orthorhombic Cs₂LiPO₄ (Cmc2₁) was studied in r²SCAN, where its ratio of bulk modulus to shear modulus equals 2.17, its compressional wave velocity equals 3.50 km s⁻¹, its shear-wave speed cs equals 1.87 km s⁻¹, its mean sound velocity vm equals 2.09 km s⁻¹, its characteristic Debye temperature Θ equals 239 K and its minimal lattice thermal conductivity (k_min) equals 0.59 W/m·K.
Within r²SCAN, orthorhombic TaRuSi (Pnma) (remark: metallic, and in good metals electrons carry most of the heat) is found to have a ratio of bulk modulus to shear modulus of 2.21, a compressional wave velocity of 5.96 km s⁻¹, a shear-wave speed cs of 3.17 km s⁻¹, a mean sound velocity vm of 3.54 km s⁻¹, a characteristic Debye temperature Θ of 431 K and a minimal lattice thermal conductivity (k_min) of 1.1 W/m·K. In experiments on TaRuSi (orthorhombic TiFeSi type, Ima2), the Debye temperature is 296 K (ceramic, calorimetric, low-temperature specific heat).
trigonal Cu₂FeF₉ (P3̄m1) was studied in r2SCAN+U, where its ratio of bulk modulus to shear modulus equals 2.06, its compressional wave velocity equals 7.20 km s⁻¹, its shear-wave speed cs equals 3.91 km s⁻¹, its mean sound velocity vm equals 4.36 km s⁻¹, its characteristic Debye temperature Θ equals 548 K and its minimal lattice thermal conductivity (k_min) equals 1.5 W/m·K.
Within r²SCAN, NiZrSe2 (P2/m) (remark: metallic, and in good metals electrons carry most of the heat) is found to have a ratio of bulk modulus to shear modulus of 2.01, a compressional wave velocity of 4.68 km s⁻¹, a shear-wave speed cs of 2.56 km s⁻¹, a mean sound velocity vm of 2.85 km s⁻¹, a characteristic Debye temperature Θ of 316 K and a minimal lattice thermal conductivity (k_min) of 0.75 W/m·K.
Within r2SCAN+rVV10, HgInPSe (R3m) is found to have a ratio of bulk modulus to shear modulus of 2.70, a compressional wave velocity of 3.75 km s⁻¹, a shear-wave speed cs of 1.87 km s⁻¹, a mean sound velocity vm of 2.10 km s⁻¹, a characteristic Debye temperature Θ of 208 K and a minimal lattice thermal conductivity (k_min) of 0.46 W/m·K.
hexagonal Ba₂AuZnSn₂ (P6̄m2) was studied in r²SCAN (remark: metallic, and in good metals electrons carry most of the heat), where its ratio of bulk modulus to shear modulus equals 1.82, its compressional wave velocity equals 3.33 km s⁻¹, its shear-wave speed cs equals 1.88 km s⁻¹, its mean sound velocity vm equals 2.09 km s⁻¹, its characteristic Debye temperature Θ equals 196 K and its minimal lattice thermal conductivity (k_min) equals 0.39 W/m·K.
monoclinic BaSr₂Au₂ (P2₁/m) was studied in r²SCAN (remark: metallic, and in good metals electrons carry most of the heat), where its ratio of bulk modulus to shear modulus equals 2.30, its compressional wave velocity equals 2.62 km s⁻¹, its shear-wave speed cs equals 1.37 km s⁻¹, its mean sound velocity vm equals 1.54 km s⁻¹, its characteristic Debye temperature Θ equals 138 K and its minimal lattice thermal conductivity (k_min) equals 0.27 W/m·K.
tetragonal YFeGa₅ (P4/mmm) was studied in r²SCAN (remark: metallic, and in good metals electrons carry most of the heat), where its ratio of bulk modulus to shear modulus equals 1.47, its compressional wave velocity equals 4.89 km s⁻¹, its shear-wave speed cs equals 2.92 km s⁻¹, its mean sound velocity vm equals 3.23 km s⁻¹, its characteristic Debye temperature Θ equals 371 K and its minimal lattice thermal conductivity (k_min) equals 0.89 W/m·K.